[GW (G0W0 from r2SCAN)] orthorhombic In7P3As3Sb (Imm2), strained +2.25% in shear between [100] and [001]: calculated minimum direct band gap = 0.435 eV
[MACE-MPA-0 (machine-learned potential)] wurtz-kesterite Cu2ZnSiS4, -3% (001) biaxial strain: mean atomic volume = 17.9 Å³/atom; vs observed: unstrained Cu2ZnSiS4 (Pmn21): volume 18.26 Å³/atom (296 K, diffraction)
[SOGGA11] tetragonal CrPt4Zn (P4/mmm) (remark: not the ground state): magnetic moment = 0.06 μ_B/atom
[vdW-DF3-opt1] orthorhombic CrRuTe (Cmcm), at p = 4 GPa: DOS near EF (about ±0.2 eV) = 1.065 states/eV per atom
[PBEsol] monoclinic YIrAgAl5 (C2/m), +2% strain applied along the [010] axis: mean atomic volume = 18.1 Å³/atom
[r²SCAN] tetragonal MgCd2Hg2Se5 (I-4m2): harmonic mean of the directional hole effective masses = 0.192 m0
[PBEsol] rhombohedral TiAlN2 (R-3m): DOS near EF (about ±0.2 eV) = 0.323 states/eV per atom, ⟨vF⟩ = 5.075 10⁵ m/s
[EAM (force field)] tetragonal Fe4CuPd2Ni (P4/mmm): mean atomic volume = 12.6 Å³/atom
[PBEsol+SOC] rhombohedral Fe3N8 (R-3m), parallel magnetic moments: calculated E_gap = 0.00 eV
[PBEsol] Cd3Mg2Se5 (Imm2): Debye temperature ΘD from the average sound velocity = 199.2 K
[LDA] VClBr3 (Pmn21), at 0.5 GPa: DOS near EF (about ±0.2 eV) = 0.932 states/eV per atom, spin polarization ratio near the Fermi energy = 100 %, largest on-site spin moment = 1.044 μ_B
[r²SCAN] monoclinic Hg2Zn3Se3Te2 (Cm): mean atomic volume = 27.5 Å³/atom